HSEsol run on orthorhombic NiCeC2 [#38] finished: spin moment of Ce = 0.99 μB [experimental value: ordered moment = 0.25 μB (orthorhombic NiCeC2 type, for Ce, neutron diffraction)]
RPBE run on CeRhIn5 [P4/mmm] finished: spin moment of Ce = 0.82 μB [experimental value: ordered moment = 0.8 μB (for Ce, approximate value)]